Simulation summary

Crystal; Symmetry; Case; Functional; Volume [Å³ per atom]; observed
NbSi2C2Sn; Imm2; at 3 GPa; DFT-LDA; 14; -
Mo4S5SeTe2; P3m1; -; rev-vdW-DF2; 20; -
fcc Cu; -; -; PBE+rVV10L; 12; volume = 11.81 Å³/atom (diffraction)
SiS2-type BeCl2; -; (001) in-plane biaxial strain of +2.4%; rVV10; 22; unstrained BeCl2 (Ibam): volume = 22.58 Å³/atom (diffraction)
Si5C7; Cm; (010) in-plane biaxial strain of -1%; SevenNet-l3i5 (machine-learned potential); 11; -
rock salt YSb; -; -; PET-OMAD-S (machine-learned potential); 29; volume = 29.28 Å³/atom (diffraction)
Ag5PS4Cl2; Amm2; -; DFT (PBE); 22; volume = 21.53 Å³/atom (diffraction)
β-Li3PO4; -; -; PET-OMAD-S (machine-learned potential); 10; volume = 9.72 Å³/atom (diffraction)
BiAlO3; R3m; -; DFT (PBEsol); 11; -
TaW2N3; C2/m; at 7.5 GPa; PET-MAD-S 1.6 (machine-learned potential); 10; -
Ba2BiNbO6; I4/m; -; SevenNet-l3i5 (machine-learned potential); 16; -
NbTi3C2Si2; Pmm2; (010) in-plane biaxial strain of +0.5%; optB88-vdW; 14; -
Zr3Ti2N5; C2/m; -; DFT (PBEsol); 11; -
Na3Sb; Pmm2; -; SevenNet-l3i5 (machine-learned potential); 28; Na3Sb (P63/mmc): volume = 29.48 Å³/atom (diffraction)
KRbMn2O3; R-3m; at 3 GPa; DFT-LDA; 19; -
TiMoN2; Pmm2; -; vdW-DF-cx; 10; -
Li8WO6; R-3; -; DFT-LDA; 8; -
Nb3Si5C4Ge4; Pm; -; DFT (PBEsol); 14; -
ZrN; P-6m2; -; DFT (PBEsol); 12; ZrN (Fm-3m): volume = 11.99 Å³/atom (diffraction)
CdZn2Sn; F-43m; -; DFT (PBEsol); 20; -
YIn2AlN4; I4/mmm; -; MACE-MPA-0 (machine-learned potential); 12; -
Nb4CN2; I4/mmm; -; r2SCAN meta-GGA; 12; -
La2ScFeO6; Pm; -; DFT (PBEsol); 15; -
NaTiS2; R-3m; -; PET-OMat-S (machine-learned potential); 18; volume = 17.87 Å³/atom (diffraction)
TiSiN2O; Cc; at 8 GPa; DFT (PBEsol); 12; -
PdIrGe; P63/mmc; -; MACE-MPA-0 (machine-learned potential); 15; -
TlBiTe2; R-3m; -; DFT (PBEsol); 34; -
Sn2CGe; P-6m2; -; r²SCAN+rVV10; 21; -
CaSO4; F-43m; at 3 GPa; SCAN; 24; CaSO4 (Cmcm) at ambient pressure: volume = 12.63 Å³/atom (diffraction)
In2GaAlSb4; Pmm2; -3% uniaxial strain along [010]; DFT (PBEsol); 31; -
LaRh2InSb; I4mm; -; MACE-MPA-0 (machine-learned potential); 23; -
Hg6Si2O7; C2/m; (010) in-plane biaxial strain of -2%; MACE-MPA-0 (machine-learned potential); 18; unstrained Hg6Si2O7 (C2/m): volume = 16.74 Å³/atom (diffraction)